Computed values

Q: What does r2SCAN meta-GGA give for the MgPdGa (010) surface (No. 62) (d_slab = 8.3 Å) (remark: doubtful)?
A: The electronic DOS in a window of about ±0.2 eV centered on the Fermi energy is 0.316 states/eV per atom.

Q: What does DFT-LDA give for FeBi2O6 (P42/mnm)?
A: The electronic DOS in a window of about ±0.4 eV centered on the Fermi energy is 0.406 states/eV per atom, the spin polarisation of the electronic states near the Fermi level is 3.83 % and the maximum atom-resolved spin moment is 3.343 Bohr magnetons.

Q: What does HSE06 hybrid DFT give for a neutral Fe vacancy defect in LiLa2FeO6 (No. 148) (40 atoms per supercell) (remark: not the ground state)?
A: The calculated width of the largest electronic gap close to E_F is 1.895 eV, the calculated highest occupied to lowest unoccupied eigenvalue gap is 1.895 eV, the net spin magnetization integrated over the cell is 14 Bohr magnetons and the maximum atom-resolved spin moment is 2.792 Bohr magnetons.

Task: estimate the PET-MAD-S 1.6 (machine-learned potential) result for a neutral Ba vacancy defect (next to 8 Ba, 3 Ge and 4 Sn) in ordered BaSn0.5Ge0.5 (No. 11) (32-atom cell, μ_i = μ_i(pure element)).
Answer: E_f 2.44 eV

Task: estimate the HSE06 hybrid DFT result for the TiNbC (11-20) surface (No. 160) (d_slab = 4.6 Å) (remark: doubtful: it includes the strain energy of another functional's geometry).
Answer: γ_surf 3.14 J/m^2

Q: What does DFT-LDA give for an O-for-S substitution (site 2 of 2) in Y4GaAsS2 (No. 10) (1 out of 8) (remark: doubtful: it includes the strain energy of another functional's geometry)?
A: The substitution energy E_sub is -0.57 eV.

Task: estimate the r2SCAN meta-GGA result for neutral antisite C on the N sublattice (site 1 of 2) in Zr4Nb2C3N3 (No. 12) (36 atoms per supercell).
Answer: electronic DOS in a window of about ±0.4 eV centered on the Fermi energy 0.262 states/eV per atom

Task: estimate the EAM (force field) result for Fe4Co3PtNi2 (No. 99).
Answer: C44 119.8 GPa, Poisson's ratio (Voigt–Reuss–Hill average) 0.346, v_L (polycrystal) 5.075 km s⁻¹, isotropic aggregate V_S 2.464 km s⁻¹ and θ_D from elastic constants 365.5 K

Task: estimate the DFT (PBEsol) result for a slab model of the (100) surface of Zr2ZnAl (~11 Å thick ({110} of the parent tetragonal lattice), outermost Al replaced by Tl).
Answer: electron work function 3.90 eV

Task: estimate the DFT (PBEsol) result for NaGeSb (No. 186) (remark: without LO-TO splitting).
Answer: highest-frequency Γ mode without LO–TO splitting 219 cm⁻¹

Task: estimate the TASK result for Ta2VO6 (No. 162).
Answer: maximum atom-resolved spin moment 2.698 Bohr magnetons

Q: What does r²SCAN+rVV10 give for Sr3Fe3Si2SbO14 (P321) (remark: not the ground state)?
A: The maximum atom-resolved spin moment is 3.894 Bohr magnetons.
As measured, it has an ordered moment of 4.31 μB (for Fe, 1.8 K, neutron powder diffraction).

Task: estimate the r²SCAN+D3(BJ) result for InTe (C2/m).
Answer: lattice parameter a 7.487 Å, cell length b 4.327 Å, c 9.261 Å, ρ_calc 5.573 g/cc, mean NN distance 2.813 Å and average bond length from Te to its 3 closest atoms 2.850 Å
Experiment gives InTe (I4/mcm) a density of 6.29 g/cm³ (298 K).

Task: estimate the DFT (PBEsol) result for ordered Cs0.75Rb0.25AuO (No. 44).
Answer: mean atomic volume 25.5 A^3/atom

Q: What does GAM give for Sn substituting for As (site 3 of 5) in Ga6PAs5 (Pm) (1 in 10) (remark: doubtful)?
A: The net spin magnetization integrated over the cell is 0.429 Bohr magnetons and the maximum atom-resolved spin moment is 0.094 Bohr magnetons.

Q: What does HSE12s give for the TaW2Mo4 (010) surface (No. 8) (d_slab = 7.9 Å)?
A: The calculated E_g is 0.00 eV.